Pb(HCO2)2 (P21212, orthorhombic) by r²SCAN -> volume per atom 13.1 Å^3/atom
SbSCl (Pna21, orthorhombic) by r²SCAN+D4 -> volume per atom 25.7 Å^3/atom
Nb2BiNaS4 (R-3m, rhombohedral) by r²SCAN+rVV10 -> volume per atom 19.6 Å^3/atom
MnLiBr4 (I-4, tetragonal) by r²SCAN+U -> volume per atom 31.4 Å^3/atom
KBr4Cl (Cmcm) by r²SCAN+rVV10 -> volume per atom 36.4 Å^3/atom
KCl3 (P21/c, monoclinic) by r²SCAN+rVV10 -> volume per atom 27.7 Å^3/atom
SrCsI3 (Cmcm, orthorhombic) by r²SCAN+rVV10 -> volume per atom 46.5 Å^3/atom
Bi6RhNi (Pmc21, orthorhombic) by r²SCAN+rVV10 -> volume per atom 26.4 Å^3/atom
Mg2KCsF6 (P4/mmm, tetragonal) by r²SCAN -> volume per atom 13.7 Å^3/atom
ScTl2NaF6 (Fm-3m, cubic) by r²SCAN -> volume per atom 15.8 Å^3/atom
PbTl2Ca (P4/mmm, tetragonal) by GGA-PBEsol -> volume per atom 27.6 Å^3/atom
TaLi2N2 (P-3m1, trigonal) by r²SCAN+rVV10 -> volume per atom 9.2 Å^3/atom
PtSe2 (P-3m1) by r²SCAN -> volume per atom 23.3 Å^3/atom; vs measured: volume 20.18 Å³/atom (diffraction)
PbPtY (P-62m, hexagonal) by r²SCAN -> volume per atom 22.7 Å^3/atom
Ni4Nb5P4 (I4/m, tetragonal) by r²SCAN+rVV10 -> volume per atom 13.2 Å^3/atom
SiC2N4 (P-4n2, tetragonal) by r²SCAN+rVV10 -> volume per atom 18.6 Å^3/atom
Ca4SbAsO (I4mm, tetragonal) by r²SCAN -> volume per atom 24.3 Å^3/atom
SrPbI (P4/nmm) by r²SCAN+rVV10 -> volume per atom 35.2 Å^3/atom
Cs3Sb2I6Cl3 (P3m1, trigonal) by r²SCAN+rVV10 -> volume per atom 42.3 Å^3/atom
GaBa2GeN (P21/m, monoclinic) by HSE -> volume per atom 27.0 Å^3/atom; vs measured: volume 26.90 Å³/atom (diffraction)
RhTiP (Pnma, orthorhombic) by GGA-PBEsol -> volume per atom 13.4 Å^3/atom
YAlGe (Cmcm) by r²SCAN -> volume per atom 20.3 Å^3/atom; vs measured: volume 20.31 Å³/atom (diffraction)
ThTe4 (I4/mmm, tetragonal) by rev-vdW-DF2 -> volume per atom 31.9 Å^3/atom
CuPt-ordered Ga2AsP (R3m, rhombohedral) by r²SCAN -> volume per atom 21.5 Å^3/atom
ThCr2Si2-type Ir2LuSi2 by r²SCAN -> volume per atom 16.0 Å^3/atom
Hg4Rh (Im-3m, cubic) by GGA-PBEsol -> volume per atom 23.8 Å^3/atom
Pa4Ge3 (I-43d, cubic) by r²SCAN -> volume per atom 23.5 Å^3/atom
PdAs (Fm-3m, cubic) by r²SCAN -> volume per atom 17.5 Å^3/atom
SrAg2P2 (I4/mmm) by r²SCAN -> volume per atom 20.1 Å^3/atom
TlIn3Te2 (P3m1) by r²SCAN+rVV10 -> volume per atom 31.5 Å^3/atom
CdNa4As2 (R-3m, rhombohedral) by HSE -> volume per atom 28.7 Å^3/atom
Cu2RbSi (P-6m2, hexagonal) by GGA-PBE -> volume per atom 24.2 Å^3/atom